{"compound": "WS2", "space_group": "P63/mmc", "method": "PBEsol", "hole effective mass mh* harmonically averaged over directions [m_0]": 0.632, "lab value": "WS2 (single layer, P63/mmc): hole mass = 0.39 m_e (monolayer, film, 300 K, parabolic fit of ARPES bands)"}
{"compound": "HfMoC2", "space_group": "#164", "method": "PET-OMAD-S (machine-learned potential)", "volume per atom [Å³/atom]": 11.5}
{"compound": "Si6GeCSn4", "space_group": "Pmn21", "system": "2 + 2 superlattice", "method": "PET-OMAD-S (machine-learned potential)", "Hill shear modulus [GPa]": 33.48, "polycrystalline Young's modulus (Hill) [GPa]": 86.46}
{"compound": "ordered In0.5Ga0.5Se", "system": "two-dimensional crystal, 2L, θ = 180°, Se atop Ga", "method": "PBE+D3(BJ)", "theoretical lowest direct bandgap [eV]": 1.116}